* (110)-oriented rock salt lithium chloride surface [No. 225], 16.1 Å thick: HSE06@PBE calculated band gap E_g 6.40 eV [experimental value: bulk LiCl (Fm-3m): band gap = 9.4 eV]